According to SG4, the (11-20) surface plane of MgCd4Te5 in R3m, No. 160 (4.6 Å thick) has an ionization potential (IP) of 5.40 eV.
At the DFT (PBEsol) level, NiPd3Ti4 in Cm, No. 8 shows a DOS near EF (about ±0.4 eV) of 1.103 states/eV per atom.
At the SG4 level, the (010) surface plane of Ba3Sr3Mg2 in Immm, No. 71 (8.9 Å thick) (remark: doubtful: it includes the strain energy of another functional's geometry) shows an E_surf of 0.42 J m⁻².
According to r2SCAN meta-GGA, the (101) surface of Rb2TeBr6 in I4/m (18.6 Å film) has a calculated Eg^dir of 2.371 eV.
At the HSE06 hybrid DFT level, the (100) surface plane of SrPd2Si2 in I4/mmm, No. 139 (8.5 Å thick) shows a WF of 3.75 eV.
According to HSE06 hybrid DFT, Ti2TaGe6 in C222 (remark: doubtful: it includes the strain energy of another functional's geometry) has an enthalpy of formation of -0.39 eV atom⁻¹.
At the HSE06 hybrid DFT level, a slab cut parallel to the (11-20) plane of RuB (ca. 7 Å thick, outermost ruthenium exchanged for cobalt) shows a DOS near EF (about ±0.2 eV) of 0.148 states/eV per atom, a spin polarization near EF of 12.22 % and a maximum atom-resolved spin moment of 1.482 μ_B.
At the LDA (VWN) level, CsCl-type VMn shows a DOS near EF (about ±0.4 eV) of 0.540 states/eV per atom.
According to HLE17, a neutral vacancy on the germanium sublattice (V_Ge) (site 1 of 2) in TiGe3O8 in P2/m, No. 10 (48-atom simulation cell) (remark: doubtful: the moment doesn't fit the electron count, so bands are partly filled on this k-mesh) has a M_tot per cell of 3.889 μ_B and a maximum atom-resolved spin moment of 0.748 μ_B.
At the rVV10 level, Sb substituting for Se (site 2 of 3) in Sn2GeS3Se3 in P3m1 (1 in 12) shows an energy of substitution of 0.87 eV.
As measured, WTe2 (Pmn21) has a band gap of 0.07 eV (nanostructure, 1 layer, micro-focus laser ARPES at 30-40 K). At the HSE06 hybrid DFT level, Ge substituting for Te in 2H-WTe2 in P63/mmc (1 in 16) shows a calculated largest gap near EF of 0.735 eV and a calculated E_LUMO − E_HOMO of 0.735 eV.
At the DFT (PBEsol) level, a (11-20) film of GdPtP (about 10 Å thick, with La for the outermost Gd) shows a WF of 3.52 eV.